DFT results

r2SCAN predicts that TaPd (P4/nmm) (-1.5% biaxial strain in the (001) plane) has a volume per atom of 16.3 Å³/atom.
r2SCAN predicts that BaAgNiAl$_5$ (#12) has a volume per atom of 19.4 Å³/atom.
r²SCAN+D3(BJ) predicts that Zn2GeO4 (R-3) (-2% uniaxial strain along [0001]) has a volume per atom of 13.1 Å³/atom. As measured, unstrained Zn2GeO4 (R-3) has a volume of 13.41 Å³/atom (diffraction).
LDA gives MoSnS$_2$Se$_2$ (#12) a volume per atom of 20.6 Å³/atom.
MACE-MPA-0 (machine-learned potential) gives Co2Cu4AgNi (Pmm2) a volume per atom of 12.4 Å³/atom.
HSE06 gives Sr2HfPtO6 (C2/m) (at 20 GPa) a volume per atom of 11.8 Å³/atom.
SevenNet-0 (machine-learned potential) gives LuInPbCl$_6$ (#149) a volume per atom of 34.1 Å³/atom.
MS-PBEl predicts that AlW$_7$ (#123) has a volume per atom of 15.6 Å³/atom.
PBEsol gives In$_7$P$_2$As$_3$Sb$_2$ (#160) (+1.5% strain applied along the [0001] axis) a volume per atom of 29.4 Å³/atom.
r2SCAN gives LuTiNO$_2$ (#74) a volume per atom of 11.2 Å³/atom.
r2SCAN gives YPt$_2$Sn (#194) (-3% strain applied along the [1-100] axis) a volume per atom of 20.0 Å³/atom.
r2SCAN predicts that Ba$_3$ZnAlSn$_2$ (#44) has a volume per atom of 35.7 Å³/atom.
r2SCAN gives h-ZrRuP (P-62m) a volume per atom of 15.2 Å³/atom.
SevenNet-0 (machine-learned potential) predicts that Sr$_5$Ge$_3$O$_8$ (#107) has a volume per atom of 15.3 Å³/atom.
HSE06 gives Hf2GaAl3 (R-3m) a volume per atom of 17.0 Å³/atom.
MACE-MPA-0 (machine-learned potential) predicts that Sr$_2$CdZnO$_2$Se$_2$ (#156) has a volume per atom of 22.5 Å³/atom.